Computed values

r²SCAN gives fluorite-type PtSn₂ (-1.2% isotropic strain within the (110) plane) a frequency of the lowest Γ-point optical mode (negative values denote imaginary frequencies) of 125.2 1/cm.

r²SCAN gives Zr₂AsP (No. 160) (remark: doubtful) a resistivity ρ at 300 K of 45.2 uOhm cm.

vdW-DF-cx predicts that In₃Al₅P₆Bi₂ (No. 160) has a computed band gap Eg of 0.00 eV.

M08-SO predicts that CsRbK₄Te₂H₂ (No. 139) (-1.5% uniaxial deformation along [110]) has a computed smallest direct gap of 4.696 eV.

r²SCAN gives CaY₂SnO (No. 123) a ΔEf of -1.62 eV atom⁻¹.

MACE-MPA-0 (machine-learned potential) predicts that Hf₃Sb₂ (No. 166) (remark: without LO-TO splitting) has a highest phonon wavenumber at q = 0 (without LO–TO splitting) of 152 1/cm.

GGA-PBEsol gives SrPb₅Te₆ (No. 12) (remark: doubtful) an εs of 93.4.

r²SCAN predicts that Sr₂Zn₂In₂Cd₃Ga (No. 5) has a computed band gap Eg of 0.00 eV.

r²SCAN+D3(BJ) predicts that cinnabar (mercury sulfide) (No. 154) (+0.8% isotropic strain within the (112̄0) plane) has a computed smallest direct gap of 1.797 eV. When unstrained HgS (P3121) is measured, the band gap is 2.0 eV (red form).

r²SCAN gives Na₂CaSiSe₄ (No. 121) an εs of 13.9.

SevenNet-0+D3(BJ) (machine-learned potential) predicts that RbAuF₆ (No. 148) (remark: without LO-TO splitting) has a highest phonon wavenumber at q = 0 (without LO–TO splitting) of 549 1/cm.

HISS predicts that FeIn (No. 191) has an average DOS within approximately ±0.2 eV of the Fermi level of 0.333 states/eV per atom, a spin polarisation in the vicinity of the Fermi level of -27.74 % and a largest atomic spin magnetic moment of 2.971 μ_B.

HSE predicts that Na₃InP₂ (No. 72) has a computed smallest direct gap of 1.523 eV. As measured, Na3InP2 (P21/c) has a band gap of 1.37 eV (powder, UV-Vis reflectance).

HSE predicts that CaSc2ZrO6 (R3) (at 5 GPa) has a computed smallest direct gap of 6.229 eV.

r²SCAN predicts that Ge₃Si₂C (No. 156) (+1% isotropic strain within the (101̄0) plane) has a computed band gap Eg of 0.00 eV.

r²SCAN predicts that Zr₆MoSn (No. 200) has an average DOS within approximately ±0.2 eV of the Fermi level of 1.559 states/eV per atom.

rev-vdW-DF2 predicts that 1T-PdSe2 (P-3m1) (-2% uniaxial strain along [0001]) has an average DOS within approximately ±0.2 eV of the Fermi level of 0.420 states/eV per atom, an average Fermi velocity of 5.467 10⁵ m/s, a strain energy of 1.273 meV per atom and a uniaxial stress (tension positive) of -1.004 GPa.

GGA-PBEsol gives SrNb₂O₆ (strontium metaniobate) (No. 12) an atomic volume of 14.5 Å3/atom. Experimentally, SrNb2O6 (P21/c) has a volume of 13.18 Å³/atom (diffraction).

r²SCAN predicts that PtPdSi₄ (No. 123) (external pressure of 5 GPa) has an a of 4.030 Å, a length of lattice vector c of 5.727 Å, a crystallographic density Dx of 7.388 g/cc, an average distance from each atom to its closest neighbor of 2.468 Å, a d_min(Si–first shell) of 2.466 Å and a longest Si bond length in the first coordination shell of 2.884 Å.

r²SCAN gives Na₂LaAgI₆ (No. 164) a ΔEf of -1.37 eV atom⁻¹.

r²SCAN+D3(BJ)-ATM+SOC predicts that HfTaGa (No. 46) has an atomic volume of 17.8 Å3/atom.

EAM (force field) gives hcp Co (P63/mmc) (+3% shear strain between [1-100] and [0001]) (remark: without LO-TO splitting) a highest phonon wavenumber at q = 0 (without LO–TO splitting) of 322 1/cm.

SevenNet-0 (machine-learned potential) gives AgAl₂O₃Br (No. 8) (lattice parameters set to AgAl₂O₃I values) (remark: doubtful: it relaxed to a cell whose proportions differ from the given one's by over 8%; without LO-TO splitting) a highest phonon wavenumber at q = 0 (without LO–TO splitting) of 841 1/cm.

r²SCAN gives Ti₂WRh₃ (No. 123) an atomic volume of 14.6 Å3/atom.

GAM gives Ba2Zn2AsSbF2 (P4mm) (-0.5% uniaxial strain along [100]) (remark: doubtful: the k-mesh, or the interpolation on it, may be too coarse) a frequency of the lowest Γ-point optical mode (negative values denote imaginary frequencies) of -31.29 1/cm.

PBEsol+DMFT predicts that PtPd2Au (P4/mmm) (on the lattice of PtPd2Cu) has a largest long-lived d-shell local moment in the paramagnetic state of 0.066 μ_B, a largest instantaneous d-shell magnetic moment of 0.714 μ_B and a quasiparticle mass enhancement factor m*/mb of 1.060.

HSE gives TaNb₂Sb₃ (No. 44) (external pressure of 3 GPa) a computed band gap Eg of 0.00 eV.

PET-OMAD-S (machine-learned potential) predicts that Sr₄AgAu₃P₂Sb₂ (No. 44) has a bulk modulus K of 58 GPa.

SCAN gives Rh (rhodium) (No. 166) an atomic volume of 13.5 Å3/atom. When Rh (Fm-3m) is measured, the volume is 13.75 Å³/atom (diffraction).

GGA-PBEsol predicts that cubic cadmium peroxide (No. 205) (-1.2% isotropic strain within the (110) plane) (remark: without LO-TO splitting) has a highest phonon wavenumber at q = 0 (without LO–TO splitting) of 867 1/cm.

PET-OMat-S (machine-learned potential) predicts that Ga₂BP₃ (No. 156) has a modulus of rigidity (Hill average) of 59.52 GPa, a VRH Young's modulus of 147.5 GPa, a c11 of 168.5 GPa, a c12 of 50.96 GPa, a c13 of 47.79 GPa and a c33 of 221.4 GPa.

HSE12 gives Sc₄Au₄Sn₃Ge (No. 215) a computed band gap Eg of 0.46 eV.